PET-OMAD-S (machine-learned potential) run on monoclinic BaMg₂Si₂O₇ (space group C2/c, monoclinic), -1% uniaxial strain along [100] finished: atomic volume = 13.1 Å³ per atom; vs lab value: unstrained BaMg2Si2O7 (C2/c): volume = 13.19 Å³/atom (diffraction)
LAK run on cubic Cr₂Co (space group Fd-3m, cubic) (remark: doubtful: it includes the strain energy of another functional's geometry) finished: E_f = 0.92 eV atom⁻¹
SevenNet-l3i5 (machine-learned potential) run on hexagonal Ti₂N₂Se (space group P6₃/mmc, hexagonal), on the lattice of Hf2N2Se finished: single-crystal elastic constant C44 = 12.28 GPa, isotropic Poisson ratio (VRH) = 0.405, polycrystalline longitudinal elastic wave velocity vl = 4.750 km/s, transverse sound velocity vt of the polycrystalline aggregate = 1.895 km/s, Debye temperature from elastic wave velocities = 258.9 K
rVV10 run on triclinic BSeS (space group P-1, triclinic) finished: atomic volume = 22.6 Å³ per atom
r2SCAN run on cubic silica (space group Ia-3d, cubic), -1.5% biaxial strain in the (111) plane finished: atomic volume = 16.9 Å³ per atom; vs lab value: unstrained SiO2 (P3221): volume = 13.03 Å³/atom (diffraction)
HSE06 run on trigonal Ni₂PdSn₂ (space group P3m1, trigonal), +1.5% biaxial strain in the (0001) plane finished: density of states within about 0.2 eV of the Fermi energy = 0.326 states/eV per atom
HSE06 run on rhombohedral Y₆WO₁₂ (space group R-3, rhombohedral) finished: lattice parameter a = 9.743 Å, lattice parameter c = 9.307 Å, theoretical density = 5.920 g cm⁻³, mean NN distance = 2.088 Å, minimum first-shell distance around Y = 2.180 Å, largest Y–ligand distance in the first coordination shell = 2.693 Å; vs lab value: a = 9.755, c = 9.313 Å (powder X-ray diffraction); Y6WO12 (Fm-3m): density = 6000 kg/m³
PBEsol run on monoclinic KInP₂S₇ (space group C2, monoclinic), at 2 GPa finished: computed minimum direct energy gap = 2.003 eV